{"formula": "calcium gold fluoride CaAu2F8", "sg": "P4/mcc", "xc": "r2SCAN", "electron band mass [m₀]": 2.30}
{"formula": "Ba2Sr4N3I3", "sg": "P-3m1", "xc": "r²SCAN+rVV10 shifted to the HSE06 gap", "refractive index at 589 nm (E ⊥ c)": 2.38, "index of refraction along c at a wavelength of 589 nm": 2.44}
{"formula": "TaNiIrGa", "sg": "I-4m2", "xc": "r2SCAN", "volume per atom [Å3/atom]": 14}
{"formula": "barium gold silicide BaAu11Si", "sg": "C2/m", "xc": "r2SCAN", "DOS(EF) (with SOC) [per eV per atom]": 0.26}
{"formula": "C40H16Br2N8O2", "sg": "C2", "xc": "r²SCAN+rVV10 shifted to the HSE06 gap", "static index of refraction (electronic only)": 1.94, "high-frequency dielectric constant ε∞": 3.76, "n(589 nm)": 1.97, "double refraction at long wavelengths": 0.407, "Δn at 589 nm": 0.770, "direct-transition absorption onset at α = 1 × 10⁴ cm⁻¹ [eV]": 1.69}
{"formula": "perovskite PrRhO3", "xc": "r2SCAN", "rhodium electric field gradient (Vzz) [×10²¹ V/m²]": -2.79, "EFG asymmetry parameter η at the Rh site": 0.68}
{"formula": "SrPtAgAl5 intermetallic", "sg": "Imm2", "xc": "r2SCAN", "stiffness matrix element C11 [GPa]": 151, "stiffness matrix element C12 [GPa]": 56.1, "stiffness matrix element C13 [GPa]": 39.0, "stiffness matrix element C22 [GPa]": 157, "stiffness matrix element C23 [GPa]": 55.0, "stiffness matrix element C33 [GPa]": 159}
{"formula": "CsSbCl6", "sg": "C2/c", "xc": "r²SCAN+rVV10", "average Bader charge of Cs [e]": 0.89, "average Bader charge of Sb [e]": 2.36, "average Bader charge of Cl [e]": -0.54}
{"formula": "Zr2V3Mn intermetallic", "sg": "R-3m", "xc": "r2SCAN", "V quadrupolar coupling constant CQ (absolute value) [MHz]": 1.42, "max. NQR freq. (V) [MHz]": 0.301, "manganese electric field gradient (Vzz) [×10²¹ V/m²]": -1.84, "EFG asymmetry parameter η at the Mn site": 0.00, "Mn quadrupolar coupling constant CQ (absolute value) [MHz]": 14.7, "max. NQR freq. (Mn) [MHz]": 4.40}
{"formula": "BaPtIn3 intermetallic", "sg": "I4mm", "xc": "r2SCAN", "E_form [eV atom⁻¹]": -0.7}
{"formula": "Ag3AsO4", "sg": "P-43n", "xc": "r²SCAN with spin–orbit coupling", "r2SCAN+SOC band gap [eV]": 0.07, "expt.": "band gap = 1.55 eV (powder, diffuse reflectance)"}
{"formula": "cesium manganese sulfide CsMn5S8", "sg": "P1", "xc": "r2SCAN", "electron effective mass mn* (density of states) [m₀]": 1.7, "effective conduction band density of states (300 K) [cm^-3]": 5.8e+19, "energy separation to the next conduction band of the same spin [eV]": 0.23, "energy offset to the CBM of the other spin channel [eV]": 0.04, "hole effective mass [m₀]": 2.0, "hole density-of-states effective mass [m₀]": 2.4}